DFT results

Na4SSe [No. 123] ((001) plane strained biaxially by -2%) was studied in r²SCAN+D3(BJ), where its strain energy per atom equals 4.082 meV/atom and its mean in-plane normal stress in the tension-positive convention equals -1.283 GPa.
YPt3B [No. 221] (constrained to the YRh3B lattice) was studied in SCAN, where its average DOS within approximately ±0.2 eV of the Fermi level equals 0.504 states/eV per atom.
Hf3Ge3N8 [No. 5] was studied in r2SCAN, where its average volume per atom equals 12 Å³/atom.
As measured, SiO2 (P3121) has a density of 2.65 g/cm³ (β-quartz (low-temperature form, trigonal), 293 K) and a = 4.912, c = 5.404 Å (diffraction). low quartz (SiO2) was studied in PBEsol, where its density equals 2.592 g/cm³, its a-axis lattice constant equals 4.950 Å and its lattice parameter c equals 5.441 Å.
Ca3LaGe8 [No. 115] ((100) plane strained biaxially by +1%) was studied in r2SCAN, where its average DOS within approximately ±0.4 eV of the Fermi level equals 0.293 states/eV per atom, its strain energy per atom equals 0.476 meV/atom and its mean in-plane normal stress in the tension-positive convention equals 0.479 GPa.
Within SevenNet-l3i5 (machine-learned potential), Li4SnS3O [No. 36] is found to have a lowest zone-center optical phonon frequency (negative if imaginary) of 54.46 cm-1.
Within PW91, TaNb4CN4 [No. 156] is found to have an average DOS within approximately ±0.2 eV of the Fermi level of 0.301 states/eV per atom.
Y2Al3BN6 [No. 156] was studied in PBE, where its me* equals 0.25 m0.